As measured, unstrained IrO2 (P42/mnm) has a volume of 10.68 Å³/atom (diffraction).
Q: What does PET-MAD-S 1.6 (machine-learned potential) give for rutile-type iridium oxide (under biaxial strain of -2% in the (110) plane)?
A: The volume per atom is 10.3 A^3/atom.

Q: What does PET-MAD-S 1.6 (machine-learned potential) give for Mg2Cd2Te3Se [C2] (under biaxial strain of -1.5% in the (001) plane)?
A: The volume per atom is 32.1 A^3/atom.